Simulation summary

crystal; symmetry; system; theory; result; measured
AlSiGeNbO8; I-4m2, #119; -; MACE-MPA-0 (machine-learned potential); cell volume per atom 11 Å^3/atom; -
Pb2ZrRuO6; R3m; -; DFT-PBEsol; "DOS near EF (about ±0.2 eV) 0.302 states/eV per atom; electron spin polarization in an energy window around EF -80.10 %; maximum site-projected spin moment 1.362 μ_B"; -
Hf3ZrO8; P-4m2, #115; -; DFT-r2SCAN; effective mass of electrons 1.07 m_e; -
Cd6Se5Te; R3, #146; ε_[0001] = +1%, uniaxial; DFT-PBEsol; average strain perpendicular to the loading direction -0.323 %; -
WSb2; C2/m; -; DFT-PBEsol; DOS near EF (about ±0.4 eV) 0.456 states/eV per atom; -
Ga3AlO6; Cm, #8; ε_[010] = -3.6%, uniaxial; GFN1-xTB (tight binding); "total energy per atom referenced to zero strain 7.401 meV per atom; longitudinal stress in uniaxial tension (+) or compression (−) -6.114 GPa"; -
stumpflite (PtSb); -; (11-20)-plane biaxial strain: +1%; DFT-PBE; calculated electronic band gap 0.0 eV; unstrained PtSb (B8_1, P63/mmc): band gap 0 eV (a metal, no gap)
LiAgTaNbO6; R3, #146; -; SevenNet-0 (machine-learned potential); minimum optical phonon frequency ω_min at the Γ point (imaginary modes negative) 67.66 cm^-1; -
cubic copper(I) sulfide; -; -; PET-OMat-S (machine-learned potential); cell volume per atom 14 Å^3/atom; Cu2S (P43212): volume 15.02 Å³/atom (diffraction)
GaBAl2N4; P3m1, #156; -; SevenNet-0 (machine-learned potential); minimum optical phonon frequency ω_min at the Γ point (imaginary modes negative) 68.04 cm^-1; -
GaP; R-3m; +2.4% biaxial strain in the (0001) plane; MACE-MPA-0 (machine-learned potential); "total energy per atom referenced to zero strain 12.22 meV per atom; mean biaxial stress (tension positive) 3.596 GPa"; -
LiAg3; Pm-3m; -; DFT-r2SCAN; minimum optical phonon frequency ω_min at the Γ point (imaginary modes negative) 104.5 cm^-1; -